Simulation summary

formula	space group	case	theory	remark	result	observed
Sb1 Ta1 Y1	P4/nmm, no. 129	on the lattice of YHfSb	r²SCAN	-	resistivity from phonons at 300 K (in the basal plane) 30.11 μΩ cm; resistivity from phonons at 300 K (along c) 62.14 μΩ cm; electron-phonon coupling constant λ 0.337; electrons' mean free path at 300 K 5.653 nm	-
ordered Ba0.5Sr0.5CoGaSn2	Amm2, no. 38	on the lattice of BaSrPt2Ga2Sn4	rVV10	-	theoretical band gap 0.00 eV	-
ordered Cs0.5K1.5S	P-4m2, no. 115	-	r²SCAN	-	volume 37.0 Å³/atom	-
InGa3AsSb3	Cm	at 1.5 GPa	HISS+SOC	-	density of states within about 0.2 eV of the Fermi level 0.331 states/eV per atom	-
ordered Mg0.5Zn0.5Te	P-4m2, no. 115	1 + 1 superlattice	DD-RSH-CAM	-	theoretical band gap 2.94 eV	-
Ca2Ti3O8	C2/m	at 15 GPa	GGA-PBEsol	-	static permittivity 25.2	-
ScRh3	Pm-3m	-	HSE	without LO-TO splitting	top optical phonon 241 cm-1	-
Cd3 Mn3 Se4 Te2	P3m1, no. 156	on the lattice of Mg3Mn3Se4Te2	r²SCAN	-	mean distance to the nearest neighbour 2.577 Å; mean distance from the Cd site to its 4 nearest neighbours 2.660 Å	-
Al1 Ga1 S1 Se1 Te1	P1, no. 1	-	r²SCAN	-	mean electron mass 0.50 m_e	-
chalcopyrite MgSiAs2	I-42d, no. 122	+3% biaxial strain in the (001) plane	B3PW91	-	volume 23.9 Å³/atom	-
C1 Ge2 Sn1 Ti2	I-4m2, no. 119	-	GGA-PBEsol	without LO-TO splitting	top optical phonon 622 cm-1	-
Fe1 Hf1 Ir1 Tl1	F-43m, no. 216	-	GGA-PBEsol	-	volume 16.1 Å³/atom	-
Al1 Ni6 Zr1	P4/mmm, no. 123	at 16 GPa	MACE-MPA-0 (machine-learned potential)	-	lowest optical phonon at the zone centre (negative if imaginary) 138.9 cm⁻¹	-
Au2 Ce1 Si2	I4/mmm, no. 139	-	r²SCAN	-	volume 19.1 Å³/atom	volume 19.16 Å³/atom (diffraction)
Ag2 As2 Br1 H6 I1	Pm, no. 6	-	GGA-PBEsol	-	elastic Debye temperature 122.4 K	-
Pd3 V1	R-3m, no. 166	-	MVS	-	net moment 0.37 μB/atom	-
ordered Hf0.5Zr0.5Au	Pmmm, no. 47	-	PET-OMAD-S (machine-learned potential)	-	energy of formation -0.53 eV/atom	-
rock-salt TiN	Fm-3m	+1.5% biaxial strain in the (001) plane	optPBE-vdW	-	resistivity times mean free path, ρλ (in the basal plane) 6.319 10⁻¹⁶ Ω m²; resistivity times mean free path, ρλ (along c) 6.063 10⁻¹⁶ Ω m²; energy relative to the unstrained cell 8.251 meV/atom; mean in-plane stress, positive in tension 8.881 GPa	-
FeSi2	P4/mmm	-1.6% biaxial strain in the (001) plane	MS2	-	density of states within about 0.2 eV of the Fermi level 0.362 states/eV per atom; mean Fermi velocity 2.849 10⁵ m/s; energy relative to the unstrained cell 8.764 meV/atom; mean in-plane stress, positive in tension -7.343 GPa	-
I4 Li1 Na2 Tl1	Cmmm, no. 65	-	DFT-LDA	without LO-TO splitting	top optical phonon 209 cm-1	-
Ga1 In1 O4 Zn1	R3m, no. 160	-4.5% uniaxial strain along [11-20]	GGA-PBEsol	-	volume 11.5 Å³/atom	-
Al3 Cu1 Ni2	Cmmm, no. 65	-	GGA-PBEsol	-	bulk modulus 160 GPa	-
B2 Ge1 Mg1 O6	R-3, no. 148	-	HISS	-	theoretical smallest direct gap 7.933 eV	-
Co1 Mo3	Immm, no. 71	-	EAM (force field)	-	bulk modulus 184 GPa	-